Computed values

LAK gives a sheet of GeSb2Se4 (space group R3m) (1 layer) (remark: doubtful) an E_vac − E_CBM of 4.36 eV.
GGA-PBEsol gives Nb_Ti^{×} in C4Nb2TaTi (space group P2/m) (32-atom simulation cell) a density of electronic states g(E) within roughly 0.4 eV on either side of the Fermi level of 0.335 states/eV per atom.
DFT-LDA gives Ga3In3Se5Te (space group Pm) a density of electronic states g(E) within roughly 0.4 eV on either side of the Fermi level of 0.398 states/eV per atom.
GGA-PBE predicts that Nb_Co^{×} in C15 Co2Nb (space group Fd-3m) (24-atom simulation cell) has a mean outward relaxation of the nearest neighbours around the defect of 0.035 Å and a largest displacement of a host atom of 0.115 Å.
GGA-PBEsol gives the (010) surface of ZrTiO4 (space group Pc) (5.0 Å film) a surface energy of 0.83 J/m².
rev-vdW-DF2 predicts that SnHfO3 (space group R-3) has an average electron effective mass of 0.98 m_0.
GGA-PBE gives an As2FeMo(100) slab (space group Pmn2_1) (film 6.7 angstroms in thickness) a mean distance to the closest neighbouring atom of 2.398 Å, a slab thickness between the outermost nuclei of 5.292 Å and a shortest interatomic distance of 2.336 Å.
DFT-LDA predicts that a 2D sheet of PdPtS4 (space group P2/m) (2 layers thick) has an E_vac − E_CBM of 5.52 eV.
DFT-LDA gives In2AlGaSb4 (space group Pm) an enthalpy of formation of -0.12 eV/atom.
DFT-LDA predicts that AlInPSb (space group Pm) has an enthalpy of formation of -0.19 eV/atom.
r²SCAN+D4 predicts that Sb2Se2Te (space group Cm) has a cell volume per atom of 29.1 Å³/atom. Experiment gives Sb2Se2Te (R3m) a volume of 28.79 Å³/atom (diffraction).
GGA-PBE predicts that Va_In^{×} (site 1 of 3) in AlIn3O6 (space group R3) (supercell size: 40 atoms, reference: pure elements) has an E_f of 7.81 eV.